DFT results

Within PBEsol, SnGe3 (Cm) is found to have a unit cell dimension a of 21.66 Å, a lattice parameter b of 4.153 Å, a cell length c of 6.844 Å, a calculated density of 5.448 g/cm^3, an average nearest-neighbor distance ⟨d_NN⟩ of 2.502 Å and a conventional-cell β of 90.03 °.

BiMoN3 (P4mm) was studied in optB86b-vdW, where its density of states N(E) averaged over approximately E_F ± 0.2 eV equals 0.131 states/eV per atom.

ordered Ba0.5Ca0.5SnO3 (P4/mmm) was studied in HSE06@PBE, where its calculated E_g^dir equals 3.733 eV.

Within GW (G0W0@PBE), half-Heusler LiZnN is found to have a calculated electronic band gap of 1.46 eV. In experiments on it, the band gap is 1.98 eV (photoacoustic spectroscopy).

HfTi2VSi4 (Pmm2) was studied in PBEsol, where its density of states N(E) averaged over approximately E_F ± 0.2 eV equals 0.553 states/eV per atom.

Within PET-OMAD-S (machine-learned potential), PtNiSi2 (Pmn21) (-3% uniaxial strain along [010]) is found to have a volume per atom of 13.3 A^3/atom.

Within PBEsol, PbZrS2F2 (P4mm) is found to have a formation energy from the elements of -2.03 eV/atom.

ordered SrHf0.5Ti0.5O3 (P4/mmm) was studied in PBEsol, where its volume per atom equals 12.8 A^3/atom.

Within r2SCAN, C15 CaAl2 is found to have a formation energy from the elements of -0.36 eV/atom. Experimentally, CaAl2 (Fd-3m) has a formation enthalpy of -0.346 eV/atom.

ordered K0.5Li0.5TaO3 (R3) was studied in PBE, where its electron effective mass equals 0.66 m_0.

Within GW (G0W0@PBE), Al2AsP (P-4m2) is found to have a calculated electronic band gap of 1.95 eV.

RuCo2NiSi8 (R3m) (-4.5% uniaxial strain along [11-20]) was studied in r2SCAN, where its density of states N(E) averaged over approximately E_F ± 0.4 eV equals 0.286 states/eV per atom, its E_strained − E_unstrained equals 12.64 meV/atom and its uniaxial stress (tension positive) equals -6.568 GPa.

Within PBEsol, Zr2Mo5CrN8 (P2/m) (+3.6% biaxial strain in the (001) plane) is found to have a unit cell dimension a of 5.133 Å, a lattice parameter b of 2.984 Å, a cell length c of 11.09 Å, a calculated density of 8.072 g/cm^3, an average nearest-neighbor distance ⟨d_NN⟩ of 2.161 Å and a minimum distance from Zr to its nearest neighbors of 2.256 Å.

ordered GeS0.25Te0.75 (Pm) (+1.5% biaxial strain in the (010) plane) was studied in LDA, where its volume per atom equals 24.7 A^3/atom.

Within PBEsol, TiO2-II (+1% uniaxial strain along [010]) is found to have a unit cell dimension a of 4.522 Å, a lattice parameter b of 5.553 Å, a cell length c of 4.876 Å, a calculated density of 4.332 g/cm^3, an average nearest-neighbor distance ⟨d_NN⟩ of 1.871 Å and a minimum distance from O to its nearest neighbors of 1.871 Å. In experiments on TiO2 (Pbcn), a = 4.531, b = 5.501, c = 4.906 Å (powder, on the paper's own axes). In experiments on unstrained TiO2 (srilankite, Pbcn), the density is 4.39 g/cm³.

Ba3Sn2TiO9 (P4/mmm) (-0.8% biaxial strain in the (100) plane) was studied in r2SCAN, where its volume per atom equals 13.6 A^3/atom.

pyrite-type CdSe2 (-1% biaxial strain in the (001) plane) was studied in PBEsol, where its reciprocal of the direction-averaged inverse hole effective mass equals 0.363 m_0, its E_strained − E_unstrained equals 1.292 meV/atom and its average in-plane stress (tensile positive) equals -0.787 GPa.

ordered GeS0.25Se0.75 (Pm) was studied in LDA, where its volume per atom equals 21.1 A^3/atom.

Within PBEsol, purple plague (AuAl2) (at 4 GPa) is found to have a calculated electronic band gap of 0.00 eV. In experiments on AuAl2 (Fm-3m) at ambient pressure, the band gap is 0 eV (a metal, no gap).

MoSi3C4 (P3m1) (+6.75% shear strain between [11-20] and [1-100]) was studied in PET-OMat-S (machine-learned potential), where its E_strained − E_unstrained equals 20.28 meV/atom and its σ_shear equals 8.818 GPa.

Within MACE-MPA-0 (machine-learned potential), Mo2N (P-31m) is found to have a volume per atom of 12.4 A^3/atom. Experimentally, Mo2N (I41/amd) has a volume of 11.76 Å³/atom (diffraction).

Within LDA, La2YAl3O9 (P-3m1) is found to have an electron effective mass of 0.52 m_0.

Within PBEsol, BaPbZr2O6 (I-42m) (remark: without LO-TO splitting) is found to have a maximum zone-center phonon frequency (no LO-TO splitting) of 781 1/cm.

Ta2O5 (Pmmn) was studied in PBEsol, where its calculated electronic band gap equals 2.10 eV. In experiments on Ta2O5 (phase not stated), the band gap is 4.0 eV (approximate).

GaAlP2 (P3m1) (-0.75% uniaxial strain along [11-20]) was studied in PBE, where its unit cell dimension a equals 3.883 Å, its cell length c equals 12.79 Å, its calculated density equals 3.171 g/cm^3, its average nearest-neighbor distance ⟨d_NN⟩ equals 2.375 Å, its minimum distance from Al to its nearest neighbors equals 2.373 Å and its longest Al bond length in the first coordination shell equals 2.390 Å.

MnSe (P63/mmc) (+1% biaxial strain in the (10-10) plane) was studied in PBEsol (remark: without LO-TO splitting), where its maximum zone-center phonon frequency (no LO-TO splitting) equals 194 1/cm.

Within vdW-DF-C09, Si (Ia-3) is found to have an isotropic aggregate V_S of 4.861 km/s and a θ_D^el of 604.5 K. In experiments on Si (Ia-3), the Debye temperature is 517 K (polycrystal, calorimetric, low-temperature heat capacity). In experiments on Si (Fd-3m), the transverse speed of sound is 5.39 km/s (single crystal).

Within PET-OMAD-S (machine-learned potential), ordered Sc0.5In0.5N (P3m1) is found to have a bulk modulus B_0 of 139 GPa.

Ir was studied in LDA, where its volume per atom equals 13.8 A^3/atom. Experiment gives Ir (Fm-3m) a volume of 14.15 Å³/atom (diffraction).

NiAgAl2 (R3m) was studied in LDA, where its volume per atom equals 14.0 A^3/atom.

Within SevenNet-0 (machine-learned potential), Hf2GeO6 (P-3m1) is found to have a Voigt–Reuss–Hill shear modulus of 88.85 GPa, an aggregate Young's modulus Y (VRH) of 233.4 GPa, a C11 of 321.1 GPa, a C12 of 139.5 GPa, a C13 of 169.7 GPa and a C33 of 279.6 GPa.

Within SevenNet-l3i5 (machine-learned potential), HfNbO4 (I-4m2) (remark: without LO-TO splitting) is found to have a maximum zone-center phonon frequency (no LO-TO splitting) of 528 1/cm.